Simulation summary

When the point defect Cr_Cu (site 1 of 2) in monoclinic Cu₂SiS₃ in Cc (x_Cr = 25%) is calculated with HSE, the a is 6.411 Å, the b is 11.43 Å, the length of lattice vector c is 6.285 Å, the avg. dopant–NN distance (4 neighbors) is 2.454 Å and the relative change in volume per atom is 3.377 %.

When Mg₃CaC₄O₁₂ in R32 is calculated with HSE, the a is 9.501 Å and the length of lattice vector c is 7.842 Å. In the lab, Mg3CaC4O12 (R32) shows a = 9.498, c = 7.816 Å (huntite, 299 K, X-ray diffraction).

We ran r²SCAN on Ga₅CuO₈ in F4̄3m and found that its a is 8.326 Å.

We ran HSE on Ca₄PBr₅ in C2/m and found that its a is 18.32 Å, its b is 4.226 Å, its length of lattice vector c is 8.339 Å, its density is 3.137 g/cm3, its mean nearest-neighbour (NN) spacing is 2.899 Å and its cell angle beta (conventional cell) is 104.3 °.

When the point defect Pd_Co (next to 3 Co and 5 Ni) in Ni₅Co₅Y₂ in Pmmm (site fraction 1/10) is calculated with GGA-PBEsol, the a is 3.953 Å, the b is 4.827 Å, the length of lattice vector c is 8.378 Å, the avg. dopant–NN distance (8 neighbors) is 2.520 Å and the relative change in volume per atom is 1.712 %.

We ran r²SCAN on Nb₅Se₄ in I4/m and found that its a is 9.939 Å, its length of lattice vector c is 3.454 Å, its density is 7.596 g/cm3, its mean nearest-neighbour (NN) spacing is 2.641 Å and its minimum interatomic distance is 2.615 Å. In the lab, it shows a = 9.852 Å (298 K, powder X-ray diffraction).

When Cu₃Ni₂Co₂ in C2/m is calculated with GGA-PBEsol, the a is 4.277 Å, the b is 2.471 Å, the length of lattice vector c is 14.34 Å, the density is 9.375 g/cm3, the mean nearest-neighbour (NN) spacing is 2.443 Å and the mean separation ⟨d⟩ between cobalt and its 12 closest neighbors is 2.470 Å.

We ran r²SCAN on IrLi₄O₅ in I4/m and found that its a is 6.592 Å, its length of lattice vector c is 3.913 Å, its density is 5.860 g/cm3, its mean nearest-neighbour (NN) spacing is 1.945 Å and its minimum interatomic distance is 1.920 Å.

When the point defect In_Ti in AgTi₂ in I4/mmm (site fraction 1/18) is calculated with r²SCAN, the a is 2.941 Å, the length of lattice vector c is 11.95 Å, the avg. dopant–NN distance (12 neighbors) is 2.914 Å and the relative change in volume per atom is 0.816 %.

When FeCoPdNi in P4mm is calculated with r²SCAN, the a is 2.586 Å and the length of lattice vector c is 7.288 Å.

We ran r²SCAN on Al₂Sc₃YN₆ in Cm and found that its a is 16.25 Å, its b is 3.132 Å, its length of lattice vector c is 5.459 Å and its cell angle beta (conventional cell) is 108.8 °.

When the point defect Br_I in IrTe₆I₃ in R3̄c (site fraction 1/12) is calculated with HSE06+D3, the a is 15.52 Å, the length of lattice vector c is 9.902 Å, the avg. dopant–NN distance (2 neighbors) is 2.904 Å and the relative change in volume per atom is -0.932 %.